First-principles data

GGA-PBE predicts that rock-salt NaBr [Fm-3m] (at 2 GPa) has a theoretical band gap of 4.48 eV. When NaBr (Fm-3m) at ambient pressure is measured, the band gap is 7.1 eV.
r2SCAN meta-GGA gives rhombohedral Li3In2 [R-3m, No. 166] a cell volume per atom of 18.9 A^3/atom. In experiments on Li3In2 (R-3m), the volume is 19.18 Å³/atom (diffraction).
r2SCAN meta-GGA predicts that rock-salt caesium fluoride [Fm-3m, No. 225] (-1% (001) biaxial strain) has a harmonic average of the effective mass of holes over crystal directions of 1.867 m0, a total energy per atom referenced to zero strain of 1.405 meV/atom and a direction-averaged in-plane stress σip (positive for tension) of -0.641 GPa.
GGA-PBEsol predicts that hexagonal LiBC (lithium borocarbide) [P6_3/mmc, No. 194] (at p = 3 GPa) has a lowest ω_opt(Γ) (< 0 if imaginary) of 187.3 cm-1, an average lattice thermal conductivity at 300 K of 94.20 W/m·K, a κL perpendicular to c at 300 K of 128.5 W/m·K and a κl,avg (300 K, no isotope scattering) of 107.1 W/m·K.
PBE+D3(BJ) predicts that rhombohedral AlBNP [R3m, No. 160] (strained +4.5% in shear between [1-100] and [0001]) has a theoretical direct band gap of 1.694 eV.
r2SCAN meta-GGA gives hexagonal HfTaN2 [P-6m2, No. 187] a near-Fermi-level density of states (DOS, window half-width ≈ 0.2 eV) of 0.316 states/eV per atom.
DFT-LDA gives monoclinic AlNbO4 (aluminium niobate) [C2/c, No. 15] a K0 of 255 GPa.
GGA-PBEsol predicts that AlB2-type titanium diboride (-3% (0001) biaxial strain) has a ρ0λ along c of 24.19 10⁻¹⁶ Ω m², a total energy per atom referenced to zero strain of 34.81 meV/atom and a direction-averaged in-plane stress σip (positive for tension) of -23.42 GPa.
PET-OMAD-S (machine-learned potential) predicts that rock-salt rubidium iodide [Fm-3m, No. 225] (at p = 1 GPa) has a K0 of 16 GPa. As measured, RbI (Fm-3m) at ambient pressure has a bulk modulus of 10.6 GPa (300 K).
DFT-LDA predicts that tetragonal GeO2 (germanium oxide) [I4_1/amd, No. 141] has a theoretical band gap of 2.73 eV. When GeO2 (rutile, P42/mnm) is measured, the band gap is 4.68 eV (10 K, optical absorption).
GGA-PBEsol predicts that B2 RuAl [Pm-3m] (+4.5% shear strain between [110] and [001]) has a theoretical band gap of 0.00 eV. When unstrained RuAl (Pm-3m) is measured, the band gap is 0 eV (metallic, no gap).
r2SCAN meta-GGA predicts that O3-NaScO2 (-1% (0001) biaxial strain) has a theoretical band gap of 4.58 eV.
r2SCAN meta-GGA gives α-aluminium (uniaxially strained by +1% along [110]) a near-Fermi-level density of states (DOS, window half-width ≈ 0.2 eV) of 0.352 states/eV per atom, a Fermi velocity averaged over the Fermi surface of 15.41 10⁵ m/s, a direction-averaged ωp of 12.38 eV, a mean ρ0 × λ over crystal directions of 5.316 10⁻¹⁶ Ω m², a total energy per atom referenced to zero strain of 0.937 meV/atom and an applied uniaxial stress (σ > 0 for tension) of 1.472 GPa. In the lab, unstrained Al (Fm-3m) shows a plasma energy of 14.8 eV and a product of resistivity and mean free path of 7.6 10⁻¹⁶ Ω m² (single crystal, by Fuchs' model, residual resistivity against thickness).
GGA-PBEsol predicts that face-centered cubic palladium (uniaxially strained by -1.2% along [001]) has an intrinsic resistivity at 300 K of 8.2 uOhm cm. Experiment gives unstrained Pd (Fm-3m) a resistivity of 10.8 μΩ cm (bulk value).
HSE06@PBE gives alpha-beryllium sulphate a theoretical direct band gap of 9.216 eV.
r2SCAN meta-GGA predicts that rhombohedral GaBAsSb [R3m, No. 160] (+2.4% (0001) biaxial strain) has a total energy per atom referenced to zero strain of 14.30 meV/atom and a direction-averaged in-plane stress σip (positive for tension) of 4.433 GPa.
DFT-LDA gives rhombohedral ordered ZnS0.5Te0.5 [R3m, No. 160] (uniaxially strained by -1.5% along [0001]) a CBM effective mass of 0.12 m0.
PET-OMat-S+D3(BJ) (machine-learned potential) gives CaC2-type barium dioxide (at p = 2.5 GPa) a cell volume per atom of 16.3 A^3/atom. Experiment gives BaO2 (I4/mmm) at ambient pressure a volume of 16.33 Å³/atom (diffraction).
PET-OMat-S (machine-learned potential) predicts that orthorhombic Si2CSn [Fmm2, No. 42] has a cell volume per atom of 19.0 A^3/atom.
r²SCAN+rVV10 gives MgZnO2 [P4/mmm] (remark: doubtful: it includes the strain energy of another functional's geometry) a mixing energy relative to MgO and ZnO in the Fm-3m structure of -2.577 meV/atom.
LAK gives Li2O [Fm-3m] a CBM effective mass of 0.52 m0.
GFN1-xTB (tight binding) gives trigonal B2NP [P3m1, No. 156] a harmonic average of the effective mass of holes over crystal directions of 0.366 m0, a Hill-averaged shear modulus GH of 174.3 GPa, a modulus of elasticity (Hill average) of 412.7 GPa, an elastic stiffness coefficient c11 of 435.3 GPa and an elastic stiffness coefficient c12 of 85.21 GPa.
GGA-PBE predicts that 2H-Si0.5Ge0.5 (+3.6% (0001) biaxial strain) has a cell volume per atom of 23.5 A^3/atom.
GGA-PBEsol gives rock-salt strontium monoselenide [Fm-3m, No. 225] (uniaxially strained by -2.4% along [110]) an isotropic Poisson ratio (VRH) of 0.241, a polycrystalline longitudinal sound velocity of 4.311 km/s, an aggregate shear-wave velocity VS of 2.518 km/s and an elastic-constant Debye temperature TD of 269.4 K.
r2SCAN meta-GGA gives TiRu2Al [Fm-3m] (on the lattice of TiNi2Al) a λep of 0.452 and an electronic mean free path at T = 300 K of 5.076 nm.
GGA-PBEsol predicts that nitratine (nitrate of soda) [R-3c, No. 167] has an elastic stiffness coefficient c33 of 31.80 GPa, an elastic stiffness coefficient c44 of 14.56 GPa, an isotropic Poisson ratio (VRH) of 0.292, a polycrystalline longitudinal sound velocity of 4.567 km/s, an aggregate shear-wave velocity VS of 2.475 km/s and an elastic-constant Debye temperature TD of 355.1 K. As measured, it has a C33 of 37.4 GPa (soda niter, single crystal, 298 K), a C44 of 11.3 GPa (nitratine, single crystal, 298 K) and a longitudinal speed of sound of 5.31 km/s (298 K).
GGA-PBEsol predicts that zinc-blende ZnS (remark: without LO-TO splitting) has a highest Γ-point phonon frequency of 281 cm-1. Experiment gives it a highest zone-centre phonon of 278 cm⁻¹ (at 16 K, by Raman scattering).
r2SCAN meta-GGA predicts that tetragonal TiSi3C4 [P-4m2, No. 115] (-2% (001) biaxial strain) has a theoretical band gap of 1.26 eV.
r2SCAN meta-GGA predicts that CuAl3 [I4/mmm] has a near-Fermi-level density of states (DOS, window half-width ≈ 0.2 eV) of 0.339 states/eV per atom and a Fermi velocity averaged over the Fermi surface of 12.38 10⁵ m/s.
GGA-PBEsol predicts that tetragonal TiIrAl2 [I-4m2, No. 119] (at the lattice parameters of TiAgAl2) has a resistivity–mean free path product in the basal plane of 24.63 10⁻¹⁶ Ω m² and a ρ0λ along c of 7.253 10⁻¹⁶ Ω m².
GGA-PBE gives hexagonal TaGa2 [P6/mmm, No. 191] a theoretical band gap of 0.00 eV.
r2SCAN meta-GGA gives B2 VRu [Pm-3m, No. 221] an a-axis lattice constant of 2.990 Å, a calculated density of 9.442 g/cm3, a ⟨dNN⟩ of 2.590 Å and a mean interatomic distance between vanadium and its 8 nearest neighbouring atoms of 2.590 Å. In experiments on it, a = 3.003 Å (polycrystal, X-ray diffraction).